First-principles data

We ran PBEsol on the (11-20) surface plane of ordered Mg0.5Cd0.5Se in R3m (thickness t = 4.3 Å) and found that its electron affinity is 3.66 eV.
When aluminum at the silicon position (AlSi) (site 1 of 2) in TaTi3Si4 in Pmmm (substituted fraction x = 1/16) is calculated with PBEsol, the density of states within about 0.4 eV of the Fermi level is 0.582 states/eV per atom.
We ran r²SCAN on the (100) surface plane of CoPtGeSi in Pmn21 (thickness t = 5.2 Å) and found that its surface energy is 1.81 J/m2.
We ran PBE on bismuth at the tellurium position (BiTe) (next to 3 Nb) in NbWTe4 in P-6m2 (substituted fraction x = 1/16) and found that its density of states within about 0.4 eV of the Fermi level is 0.460 states/eV per atom.
When In4Ga2P3Sb3 in Cm is calculated with PBEsol, the mean distance from Sb to its 4 nearest neighbours is 2.745 Å.
We ran r2SCAN+rVV10 on the (010) surface plane of AgGaSSe in Cc (thickness t = 8.2 Å) and found that its computed band gap is 1.84 eV. Measurements on AgGaSSe (alloy, I-42d) find a band gap of 2.33 eV (nanostructure, UV-vis absorption edge extrapolation).
We ran MACE-MPA-0+D3(BJ) (machine-learned potential) on ScSbSe2Te in R3m and found that its shear modulus (Hill average) is 20.75 GPa, its Young's modulus (Hill average) is 51.64 GPa, its elastic constant C11 is 70.29 GPa, its elastic constant C12 is 15.46 GPa, its elastic constant C13 is 16.46 GPa and its elastic constant C33 is 65.87 GPa.
We ran PBE on the (001) surface plane of Ni (nickel) (thickness t = 8.8 Å) and found that its density of states within about 0.2 eV of the Fermi level is 1.722 states/eV per atom, its spin polarisation near the Fermi level is -79.86 % and its largest spin moment on one atom is 0.737 μB.